Sr2Sb2O2S3 (C2) by r2SCAN → clamped-ion permittivity ε∞ computed with the r2SCAN functional 6.89
palmierite-type Ba3Nb2O8 (R-3m) by r2SCAN → clamped-ion permittivity ε∞ computed with the r2SCAN functional 3.53
KB5O7(OH)2·H2O (P21/c) by r2SCAN → clamped-ion permittivity ε∞ computed with the r2SCAN functional 2.36
YO2H2F (P-1) by r2SCAN → clamped-ion permittivity ε∞ computed with the r2SCAN functional 2.84
BPO4 (P1) by r2SCAN → clamped-ion permittivity ε∞ computed with the r2SCAN functional 2.54 [measured: BPO4 (tetragonal I-4): electronic permittivity = 2.7 (single crystal, in the basal plane, 300 K, FTIR reflectivity)]
CaTlBr3 (Pnma) by r2SCAN → clamped-ion permittivity ε∞ computed with the r2SCAN functional 3.69
TiZnLi2O4 (I-4) by r2SCAN → clamped-ion permittivity ε∞ computed with the r2SCAN functional 3.43
AlBaBO4 (P31c) by r2SCAN → clamped-ion permittivity ε∞ computed with the r2SCAN functional 3.02
CsAsO3 (Cmc21) by r2SCAN → clamped-ion permittivity ε∞ computed with the r2SCAN functional 2.48
Mg2SiO4 (Fd-3m) by r2SCAN → clamped-ion permittivity ε∞ computed with the r2SCAN functional 2.90
AlPO4 (P2_1) by r2SCAN → clamped-ion permittivity ε∞ computed with the r2SCAN functional 2.10 [measured: AlPO4 (P3221): electronic permittivity = 2.35 (along c, optical value quoted from Weber's handbook)]
Rb2Sr(SeO4)2 (R-3m) by r2SCAN → clamped-ion permittivity ε∞ computed with the r2SCAN functional 2.67